Computed values

crystal	symmetry	system	experiment	method	theoretical E_g [eV]
orthorhombic Ta2MgO6	Amm2	-	Ta2MgO6 (P42/mnm): optical gap = 4.28 eV (at an unstated temperature, from the absorption edge in transmission, on a single crystal)	PBE+U	3.70
monoclinic WNbS4	Pm	isolated sheet, number of layers: 2	-	DFT (PBEsol)	0.00
orthorhombic ordered Hf0.75Ti0.25O2	Immm	(010) surface, 10.0 Å thick film	-	HSEsol	3.73
rhombohedral ordered Ge0.75Si0.25	R3m	(11-20) surface, hydrogen-terminated film, 5.9 Å thick	-	DFT-LDA	1.33
A15 SnV3	Pm-3n	-	band gap = 0 eV (a metal, no gap)	DFT (PBE)	0.00
rhombohedral ordered Mg0.75Zn0.25O	R-3m	(11-20) surface, 4.5 Å thick film	-	hybrid DFT (HSE06)	2.08
layered CoLiO2	R-3m	(11-20) surface, 4.3 Å thick film	-	DFT-LDA	0.00
hexagonal B4P3N	P63mc	-	-	HSE06@PBE	1.54
B1 ZnO	-	-	ZnO (wurtzite, P63mc): band gap = 3.37 eV	HSE06@PBE	2.49
tetragonal InCuNa2P2	P-4m2	(001) surface, 21.3 Å thick film	-	hybrid DFT (HSE06)	0.80
Cu3Sn	P63/mmc	(0001) surface, 4.3 Å film	bulk Cu3Sn (Cmcm): band gap = 0 eV (metallic, no gap)	DFT (r2SCAN)	0.00
MgSbSe3	-	isolated sheet	-	PW91	1.10
6H-ZnS	-	-	band gap = 3.84 eV (6H)	revPBE+D3	2.59
Sc2InN3	-	(001) film, about 10 Å thick ({110} on the underlying cubic axes), with Al for the outermost Sc	-	hybrid DFT (HSE06)	0.97
TiRuNiGa	P4mm	(110) surface, 4.3 Å film	-	DFT (PBE)	0.00
zinc-blende CdS	F-43m	-	band gap = 2.53 eV (zincblende)	HSE06@PBE	2.02
hexagonal TiO2	P6222	(11-20) surface, 6.7 Å thick film	bulk TiO2 (anatase, I41/amd): band gap = 3.2 eV (bulk value)	hybrid DFT (HSE06)	4.26
rutile SnO2	-	(110) surface, 6.7 Å thick film	SnO2 (P42/mnm): band gap = 3.6 eV (n-type)	HSE06@PBE	2.63
orthorhombic Al2GaP3	Imm2	(010) surface, 11.6 Å thick film	-	HSE06@PBE	1.96
CaBi2	-	(001) film, about 9 Å thick, with La for the outermost Ca	-	DFT (PBEsol)	0.00
W2MoS3Se3	Cm	-	-	PBE+D3(BJ)	0.85
zinc-blende ZnTe	-	(110) surface, 4.4 Å thick film	bulk ZnTe (F-43m): band gap = 2.28 eV (298 K)	HSE06@PBE	3.13
cubic Pt	Fm-3m	(001) surface, 7.9 Å thick film	bulk Pt (Fm-3m): band gap = 0 eV (a metal, no gap)	DFT-LDA	0.00
ordered Sb2Se1.5S1.5	-	isolated sheet	-	RPBE	1.02
orthorhombic NiCoWMn	Fmmm	-	-	DFT (PBEsol)	0.00
monoclinic RhNiAs2Se6	C2	-	-	rev-vdW-DF2	0.00
trigonal VS2	P-3m1	-	-	r2SCAN+rVV10	0.00
tetragonal Cu3Se2	P-421m	(100) surface, 9.6 Å thick film	-	optB88-vdW	0.00
ordered As2Se1.5S1.5	-	isolated sheet	-	HSE06@PBE	2.41
monoclinic Nb2TaNaK2O9	Pm	-	-	HSE06@PBE	3.92
ordered NbS0.5Te1.5	-	isolated sheet	-	DFT (PBE)	0.00
SrFCl	P63/mmc	(11-20) surface, 8.2 Å film	-	DFT (PBEsol)	5.29